formula; space group; functional; remark; mean atomic volume [A^3/atom]; experimental value
La2Y2Ge2O; I4/mmm; SevenNet-0 (machine-learned potential); -; 24.7; -
Ca3Pd2As4; C2/m; r2SCAN+SOC; -; 21.6; -
Al2Se5; Cc; PET-MAD-S 1.6+D3(BJ) (machine-learned potential); -; 25.1; -
Ti3Rh4Ni; P4/mmm; PET-OMat-S (machine-learned potential); doubtful: it relaxed to a cell whose proportions differ from the given one's by over 8%; 14.3; -
Mg4Ag2Au4InHg; P2/m; PET-MAD-S 1.6 (machine-learned potential); -; 18.4; -
HfZr3Mo2Si4; Amm2; r2SCAN+SOC; -; 17.0; -
Y3Ag3Si2Ge; P-62m; MACE-MPA-0 (machine-learned potential); -; 20.5; -
NbSn2; I4/mmm; PET-MAD-S 1.6 (machine-learned potential); -; 20.6; NbSn2 (Fddd): volume 22.12 Å³/atom (diffraction)
Nb2FePd; P4/mmm; DFT (r2SCAN); -; 15.0; -
CsF2; I4/mmm; DFT (PBEsol); -; 20.4; -
CdAl4As4Se; R3m; DFT (r2SCAN); -; 23.8; -
Ag6P2TeS7; Pm; DFT (PBEsol); -; 21.3; -
Hf5ZrSn2Ge; Amm2; SevenNet-0 (machine-learned potential); -; 21.6; -
RaPtBr6; R-3m; PET-MAD-S 1.6 (machine-learned potential); -; 32.5; -
MoReS2Te2; Imm2; DFT (PBEsol); -; 21.2; -
TaNbCN; P3m1; MACE-MPA-0 (machine-learned potential); -; 11.3; -
SrTiF6 (strontium hexafluorotitanate); R-3m; PET-MAD-S 1.6 (machine-learned potential); -; 12.9; -
Sb4Se4TeS; C2/m; PET-MAD-S 1.6+D3(BJ) (machine-learned potential); -; 27.5; -
Pd4SeS7; R3; MACE-MPA-0 (machine-learned potential); -; 17.8; -
Cu2AgTaSSe3; Cm; DFT (r2SCAN); -; 24.4; -
Hf3WPd4Si4; Pm; HSE12; -; 15.5; -
InGaNAs; Cm; DFT (PBEsol); -; 18.7; -
Sc6AlGaO; F-43m; DFT (PBEsol); -; 18.3; -
WS3 (tungsten trisulphide); P6/mmm; PET-MAD-S 1.6 (machine-learned potential); -; 27.1; -